NiAl2O4 spinel: theory against experiment

Density. Measurements give 4.45 g/cm³ (293 K). Calculations give 4.44 g/cm³ with r²SCAN and 4.456 g/cm³ with GGA-PBEsol.

Band gap. Measurements give 3.34 eV (optical gap, spinel, ceramic, 298 K, direct-transition plot, UV-Vis absorption). Calculations give 1.51 eV with r²SCAN, 0.00 eV with GGA-PBEsol and 0.00 eV with revPBE.

Formation energy. Experiment gives -1920.5 kJ/mol, or -2.8435 eV/atom (formation enthalpy, cubic, 298 K) and -1915.9 kJ/mol, or -2.8367 eV/atom (formation enthalpy, 298 K). Calculations give -2.638 eV/atom with r²SCAN, -2.621 eV/atom with vdW-DF2, -2.334 eV/atom with GGA-PBEsol, -2.617 eV/atom with r2SCAN+rVV10 and -2.19 eV/atom with AM05.

Lattice constant a. Measurements give 8.048 Å (spinel) and 8.044 Å (powder X-ray diffraction). Calculations give 8.07 Å with GGA-PBEsol and 8.066 Å with r²SCAN.